a hybrid's calculation of manganese's light (HSE06 ΔSCF on r²SCAN+U's structure, scaled to measurement) run on SrCaBe(SO4)F4 [I-4m2] finished: Mn²⁺ emission energy = 2.69 eV